Simulation summary

Calculations on Pt3Au2 [P-3m1] (+3% biaxial strain in the (11-20) plane, other dimensions held) with DFT-PBEsol yield a density of states within about 0.2 eV of the Fermi level of 1.019 states/eV per atom, an energy relative to the unstrained cell of 40.92 meV/atom and a mean in-plane stress, positive in tension of 12.68 GPa. With DFT-PBEsol, we obtain for CuNb2S5O [P1] (+1.5% uniaxial strain along [010]) a density of states within about 0.2 eV of the Fermi level of 0.294 states/eV per atom, an energy relative to the unstrained cell of 0.744 meV/atom and a uniaxial stress, positive in tension of 0.770 GPa. With r2SCAN+SOC, we obtain for GaAl<sub>3</sub>AsBi<sub>3</sub> [P3m1] a density of states within about 0.2 eV of the Fermi level of 0.058 states/eV per atom. With DFT-r2SCAN, we obtain for NiCo<sub>2</sub>VTa<sub>2</sub> [C2/m] a density of states within about 0.2 eV of the Fermi level of 0.954 states/eV per atom. With DFT-HSE06, we obtain for Cu<sub>4</sub>AgTi [F-43m] (under +3% shear between [001] and [110]) a density of states within about 0.2 eV of the Fermi level of 0.485 states/eV per atom, an energy relative to the unstrained cell of 2.685 meV/atom and a shear stress of 2.175 GPa. Calculations on ZnCu<sub>3</sub>Sc<sub>2</sub> [P-3m1] with rev-vdW-DF2 yield a density of states within about 0.2 eV of the Fermi level of 0.628 states/eV per atom. With SG4, we obtain for Al<sub>6</sub>PdCa [P4/mmm] (-0.8% (001) biaxial strain) a density of states within about 0.2 eV of the Fermi level of 0.297 states/eV per atom, an energy relative to the unstrained cell of 0.807 meV/atom and a mean in-plane stress, positive in tension of -0.852 GPa. With DFT-HSE06, we obtain for Cu<sub>2</sub>GeSTe<sub>2</sub> [Imm2] (+1.5% uniaxial strain parallel to [001]) a density of states within about 0.2 eV of the Fermi level of 0.124 states/eV per atom, an energy relative to the unstrained cell of 0.658 meV/atom and a uniaxial stress, positive in tension of 0.609 GPa. Calculations on In<sub>2</sub>N [R-3m] (at the lattice parameters of Sc<sub>2</sub>N) with r2SCAN+D3(BJ) yield a density of states within about 0.2 eV of the Fermi level of 0.254 states/eV per atom. With SG4, we obtain for Pd<sub>2</sub>Ca<sub>2</sub>Si [Immm] (at the lattice parameters of La<sub>2</sub>Pd<sub>2</sub>Si) (remark: doubtful) a density of states within about 0.2 eV of the Fermi level of 0.540 states/eV per atom. Calculations on AgCu6In [P-6m2] with DFT (LDA) yield a density of states within about 0.2 eV of the Fermi level of 0.230 states/eV per atom. With DFT (LDA), we obtain for eta-Sn<sub>4</sub>Au [Ccce] (-3% uniaxial strain parallel to [100]) a density of states within about 0.2 eV of the Fermi level of 0.431 states/eV per atom. With DFT-HSE06, we obtain for CdAuSn [F-43m] (on the lattice of AgAuSn) a density of states within about 0.2 eV of the Fermi level of 0.260 states/eV per atom and a mean Fermi velocity of 13.36 10⁵ m/s. Calculations on L12-ordered PtFe<sub>3</sub> (-1.5% (111) biaxial strain) with SCAN yield a density of states within about 0.2 eV of the Fermi level of 0.856 states/eV per atom, a mean Fermi velocity of 3.298 10⁵ m/s, a spin polarisation near the Fermi level of -72.34 % and a largest spin moment on one atom of 3.024 μB. In experiments on unstrained PtFe3 (Pm-3m), the ordered moment is 2.7 μB (for Fe). Calculations on Sn<sub>2</sub>CaSb [P4/mmm] (-4.5% (001) biaxial strain) with r2SCAN+D3(BJ) yield a density of states within about 0.2 eV of the Fermi level of 0.455 states/eV per atom and a mean in-plane stress, positive in tension of -3.403 GPa. Calculations on BaLi2AgZn [I4mm] with DFT (LDA) yield a density of states within about 0.2 eV of the Fermi level of 0.554 states/eV per atom. With DFT-PBEsol, we obtain for PdY<sub>2</sub>Ge [Amm2] a density of states within about 0.2 eV of the Fermi level of 0.523 states/eV per atom, a mean Fermi velocity of 3.257 10⁵ m/s, a shear modulus (Hill average) of 38.02 GPa, a Young's modulus (Hill average) of 99.68 GPa, a Drude plasma energy (mean over directions) of 2.704 eV and a resistivity times mean free path, ρλ (mean over directions) of 26.19 10⁻¹⁶ Ω m². With rVV10, we obtain for cubic FeSrO<sub>3</sub> (+3% (110) biaxial strain) a density of states within about 0.2 eV of the Fermi level of 0.252 states/eV per atom, a spin polarisation near the Fermi level of -28.63 %, a largest spin moment on one atom of 2.857 μB, an energy relative to the unstrained cell of 18.71 meV/atom and a mean in-plane stress, positive in tension of 8.572 GPa. In the lab, FeSrO3 (Pm-3m) shows an ordered moment of 2.96 μB (for Fe, at 2 K, by neutron diffraction, on a single crystal). With LDA (VWN), we obtain for TiW<sub>3</sub>C<sub>4</sub> [Cmmm] a density of states within about 0.2 eV of the Fermi level of 0.428 states/eV per atom. Calculations on Ti3Sn [Pm-3m] (+1% uniaxial strain along [111]) with DFT-r2SCAN yield a density of states within about 0.2 eV of the Fermi level of 1.223 states/eV per atom, an energy relative to the unstrained cell of 1.273 meV/atom and a uniaxial stress, positive in tension of 2.237 GPa. Calculations on IrW [P4/nmm] with DFT-PBEsol yield a density of states within about 0.2 eV of the Fermi level of 0.692 states/eV per atom. Calculations on VSi<sub>2</sub> [P6<sub>2</sub>22] (at the lattice parameters of HfSi<sub>2</sub>) with DFT-PBEsol yield a density of states within about 0.2 eV of the Fermi level of 0.688 states/eV per atom. Calculations on AlBa [Cmcm] with DFT-PBEsol yield a density of states within about 0.2 eV of the Fermi level of 1.253 states/eV per atom and a mean Fermi velocity of 2.622 10⁵ m/s. With DFT-PBEsol, we obtain for AlCuPd<sub>2</sub> [Cmmm] a density of states within about 0.2 eV of the Fermi level of 0.276 states/eV per atom, a mean Fermi velocity of 7.807 10⁵ m/s, a shear modulus (Hill average) of 63.95 GPa, a Young's modulus (Hill average) of 171.6 GPa, a Drude plasma energy (mean over directions) of 5.951 eV and a resistivity times mean free path, ρλ (mean over directions) of 11.64 10⁻¹⁶ Ω m². With DFT-HSE06, we obtain for PtCu4 [I4/m] a density of states within about 0.2 eV of the Fermi level of 0.239 states/eV per atom. With DFT-HSE06, we obtain for CoCN2 [P63/mmc] (-2% biaxial strain in the (0001) plane) a density of states within about 0.2 eV of the Fermi level of 0.253 states/eV per atom, an energy relative to the unstrained cell of 6.030 meV/atom and a mean in-plane stress, positive in tension of -5.737 GPa. With DFT-r2SCAN, we obtain for Al<sub>4</sub>Co<sub>3</sub>Pt [P4/mmm] a density of states within about 0.2 eV of the Fermi level of 0.284 states/eV per atom. Calculations on Pd2In3 [P-3m1] with BLYP yield a density of states within about 0.2 eV of the Fermi level of 0.307 states/eV per atom. Calculations on AlSrSi [Cmcm] (at the lattice parameters of CaAlSi) with DFT-PBEsol yield a density of states within about 0.2 eV of the Fermi level of 0.513 states/eV per atom, a Drude plasma energy (mean over directions) of 4.237 eV and a resistivity times mean free path, ρλ (mean over directions) of 15.05 10⁻¹⁶ Ω m². With DFT-r2SCAN, we obtain for Zr2Ta2C3Si [Imm2] a density of states within about 0.2 eV of the Fermi level of 0.268 states/eV per atom. With DFT (LDA), we obtain for TaRh2 [Cmmm] a density of states within about 0.2 eV of the Fermi level of 0.501 states/eV per atom. Calculations on Mo<sub>4</sub>WTa [P-3m1] with DFT (LDA) yield a density of states within about 0.2 eV of the Fermi level of 0.478 states/eV per atom.